Simulation summary

1. AlB2-type yttrium diboride, +2.4% biaxial strain in the (0001) plane: DFT (PBEsol) V/N 12 Å³/atom; vs measured: unstrained YB2 (P6/mmm): volume 11.98 Å³/atom (diffraction)
2. Si₂CO₂ (space group I-4m2): MACE-MPA-0+D3(BJ) (machine-learned potential) (remark: doubtful: it relaxed to a cell whose proportions differ from the given one's by over 8%; without LO-TO splitting) highest-frequency Γ mode without LO–TO splitting 742 cm⁻¹
3. Ti₅W₃C₄ (titanium tungsten carbide) (space group R3m), +1% biaxial strain in the (0001) plane: DFT (PBEsol) out-of-plane strain normal to (0001) -0.761 %
4. ordered Hg₀.₅Zn₀.₅S (space group R3m), on the lattice of HgZnSe2: PET-OMAD-S (machine-learned potential) lowest Γ-point phonon frequency excluding acoustic modes (imaginary reported as negative) 47.39 cm⁻¹
5. BaTiN₂ (barium titanium nitride) (space group P-6m2): DFT (PBE) formation energy 0.1 eV/atom
6. Ba₂ScNbO₆ (barium scandium niobium oxide) (space group Pmm2): DFT (PBE) V/N 15 Å³/atom
7. KBa₃Ru₂O₉ (potassium barium ruthenium oxide) (space group P6₃/mmc): WC maximum atom-resolved spin moment 1.452 Bohr magnetons
8. zinc-blende ZnSe (space group F-43m): Stillinger-Weber (force field) K0 63 GPa; vs measured: bulk modulus 64.57 GPa
9. CdIn₂GeO₆ (space group P-6m2), at 5 GPa: PBE+D3(BJ) density of states N(E) averaged over approximately EF ± 0.2 eV 0.086 states/eV per atom
10. Li₂SnTeO₆ (space group R3): DFT-LDA theoretical band gap 2.0 eV; vs measured: Li2SnTeO6 (Pnn2): band gap 4.0 eV
11. TlCrVO₄ (thallium chromium vanadium oxide) (space group Pmmn): r2SCAN meta-GGA maximum atom-resolved spin moment 2.860 Bohr magnetons
12. CaZnO2 (space group Cmmm): DFT (PBEsol) static εr 8
13. ordered Sn₀.₅Ge₀.₅TiO₄ (space group P3), at 6 GPa: PBEsol+U orientationally averaged effective hole mass (harmonic average) 2.755 m_0
14. SnGeSi₄O₁₂ (space group C2), -1.6% biaxial strain in the (001) plane: DFT (PBEsol) longest Ge bond length in the first coordination shell 1.742 Å, out-of-plane strain normal to (001) 0.608 %
15. In₆AlN₅As₂ (space group R3m): revPBE theoretical band gap 0.0 eV
16. ordered Mg₀.₂₅Cd₀.₅Zn₀.₂₅O (space group Cm): DFT (PBEsol) ⟨dNN⟩ (O site, 4-fold coordination) 2.092 Å
17. Rb₂CuInF₆ (rubidium copper indium fluoride) (space group Fm-3m): optB88-vdW density of states N(E) averaged over approximately EF ± 0.2 eV 0.457 states/eV per atom
18. NiCuAl₂ intermetallic (space group R3m), on the lattice of AgCuAl2: DFT (PBE) (remark: doubtful) mean carrier speed at the Fermi energy 4.806 10⁵ m/s
19. TiPdSi₂ (titanium palladium silicide) (space group Pmc2₁), -0.5% biaxial strain in the (100) plane: LDA (VWN) density of states N(E) averaged over approximately EF ± 0.2 eV 0.444 states/eV per atom
20. WMoO6 (space group Imma), +3% biaxial strain in the (001) plane: r2SCAN meta-GGA V/N 15 Å³/atom
21. Cd₃SeTe₂ (space group Imm2): r2SCAN meta-GGA (remark: doubtful: it includes the strain energy of another functional's geometry) formation energy -0.6 eV/atom
22. beta-tin Si (space group I41/amd), +2% biaxial strain in the (001) plane: PET-OMAD-S (machine-learned potential) V/N 15 Å³/atom; vs measured: unstrained Si (Fd-3m): volume 20.02 Å³/atom (298 K, diffraction)
23. KYO₂ (potassium yttrium oxide) (space group R-3m): DFT (PBE) cell parameter a 3.479 Å, cell parameter along the c axis 18.77 Å, density 4.051 g cm⁻³, average distance from each atom to its closest neighbor 2.442 Å; vs measured: a = 3.47, c = 18.6 Å (α-NaFeO2 type)
24. KErH₂ (potassium erbium hydride) (space group P-3m1), on the lattice of KLaH2: DFT (PBEsol) density of states N(E) averaged over approximately EF ± 0.2 eV 1.708 states/eV per atom, mean carrier speed at the Fermi energy 0.992 10⁵ m/s, spin polarisation near the Fermi level -60.21 %, maximum atom-resolved spin moment 2.452 Bohr magnetons